DFT results

| Compound | Space group | System | Method | Remark | Result | experimental value |
|---|---|---|---|---|---|---|
| alpha-SnS | Pnma | - | PBE | - | formation energy -0.5 eV/atom | formation enthalpy = -100 kJ/mol (298 K) |
| NaLiNb2O6 | R3m | - | PBEsol | doubtful: the cell and its end members may not have kept one structure | energy of mixing from NaNbO3 and LiNbO3 in the R3m structure 2.011 meV/atom | - |
| Au2In3Sn | R-3m | (10-11) surface, 8.0 Å film | r2SCAN | doubtful: it includes the strain energy of another functional's geometry | surface energy 0.6 J/m2 | - |
| ThCo2As2 | - | thin film exposing the (100) face, about 8 Å thick (on the ordered crystal's own axes), with Ru for the outermost Co | PBEsol | - | density of states within about 0.2 eV of the Fermi level 0.640 states/eV per atom; spin polarisation near the Fermi level 12.99 %; largest spin moment on one atom 0.283 μB | - |
| Pd(111) | Fm-3m | 13.7 Å film | MS2 | - | work function 5.3 eV | work function = 5.44 eV ((111) face) |
| GeSi2N4 | P21/m | (010) surface, 5.9 Å film | HSE06@PBE | - | ionization potential 7.1 eV | - |
| CdPb3O4 | P4mm | - | r²SCAN+D3(BJ) | - | calculated smallest direct gap 1.961 eV | - |
| Pd2Pt2Br7Cl | - | freestanding sheet | PBEsol | doubtful | electron affinity 4.7 eV | - |